Simulation summary

Within r2SCAN+rVV10, Li8Tl4Bi3Sb (lithium thallium bismuth antimonide) in P-3m1 is found to have a density of 7.51 g/cm³, an energy above competing phases of 44 meV/atom, a cohesive energy of 2.46 eV/atom and a states at Fermi level of 0.01 per eV per atom.
Within r2SCAN meta-GGA, Ba2OsC2 (barium osmium carbide) in Immm is found to have a density of 7.64 g/cm³, an energy above competing phases of 260 meV/atom, a cohesive energy of 5.32 eV/atom and a states at Fermi level of 0.25 per eV per atom.
CrB-type NiB was studied in r2SCAN+rVV10, where its formation energy equals -0.3 eV per atom. When it is measured, the formation enthalpy is -0.2384 eV/atom (quoted from thermochemical reference data).
The (100) surface of TeO3 in C2 was studied in r2SCAN meta-GGA, where its surface energy equals 0.4 J/m².
Within r2SCAN+rVV10, Mg3O2S in C2/m is found to have a density of 2.85 g/cm³, an energy above competing phases of 79 meV/atom and a cohesive energy of 4.88 eV/atom.
Within r2SCAN meta-GGA, the (101) surface of VCrMn4Co6B6 in Pm is found to have a surface energy of 3.1 J/m².
The (30-2) surface of Fe7Co3Al10 in P2/m was studied in DFT (PBEsol), where its surface energy equals 2.3 J/m².
Within the RPA on the volume (on r2SCAN's orbitals), K2Ca(SO4)2·H2O in P21/m is found to have a volume by the RPA of 13.09 Å³ per atom. Experimentally, K2Ca(SO4)2·H2O (P21/m) has a volume of 13.08 Å³/atom (diffraction).
TiCo3 in I4/mmm (compare: mixture) was studied in DFT (PBEsol), where its band gap in PBEsol equals 0.00 eV.
The (011) surface of ordered Mg0.5Cd0.5As4 in P-1 was studied in r2SCAN+rVV10, where its work function equals 4.5 eV.
Within r2SCAN meta-GGA, BaYO(BO3) in C2/m is found to have a density of 5.13 g/cm³, an energy above competing phases of 72 meV/atom and a cohesive energy of 6.65 eV/atom.
Within r2SCAN+U+rVV10, K4AgCuSiF12 in Immm is found to have a calculated band gap of 1.2 eV.
Within r2SCAN meta-GGA, Sc2NiGa intermetallic in Fm-3m is found to have a magnetic moment of 0.0 μB per atom.
Ge2NbO6 in P21/c was studied in r2SCAN meta-GGA, where its volume equals 11 Å³ per atom.
Within r2SCAN meta-GGA, NbMnSi (niobium manganese silicide) in F-43m is found to have a formation energy of -0.1 eV per atom.
ThC (thorium carbide) in C2/m was studied in r2SCAN meta-GGA, where its formation energy equals -0.4 eV per atom. When ThC (NaCl type, Fm-3m) is measured, the formation enthalpy is -125 kJ/mol.
Within HSE06 hybrid DFT, SrY2Te4 (strontium yttrium telluride) in C2/m is found to have a calculated band gap of 1.6 eV.
Within r2SCAN+U, Mo2O3 (molybdenum oxide) in Ia-3 is found to have a density of 6.41 g/cm³ and an energy above competing phases of 86 meV/atom.
ScTi4CoPd14 intermetallic in P4/mmm (j: 0.5, double counting: fixed, bands: pbesol, kelvin: 600) was studied in PBEsol+DMFT at 600 K with J = 0.5 eV and a fixed double counting, paramagnetic, where its paramagnet's gap by DMFT equals 0.0 eV, its mass enhancement by DMFT equals 2.88, its electronic heat capacity coefficient γ by DMFT, per formula unit equals 65.9 mJ/(mol K²), its paramagnet's largest lasting local moment along one axis by DMFT equals 1.13 μB and its largest instantaneous local moment along one axis by DMFT equals 1.60 μB.
Within r2SCAN meta-GGA, KLaNiN2 (potassium lanthanum nickel nitride) in P2/m is found to have a formation energy of -0.6 eV per atom.
Within r2SCAN meta-GGA, the (01-11) surface of Mn2FeIr intermetallic in P3121 is found to have a surface energy of 2.2 J/m².
Within HSE06 hybrid DFT, K2C2N8·2H2O in P21/c is found to have a calculated band gap of 5.5 eV.
HgTe (mercury telluride) in P42/mnm was studied in r2SCAN+rVV10, where its magnetic moment equals 0.0 μB per atom.
Li2Cr2B4O9(OH)3 in P1 was studied in r2SCANh, where its magnetic moment equals 0.0 μB per atom.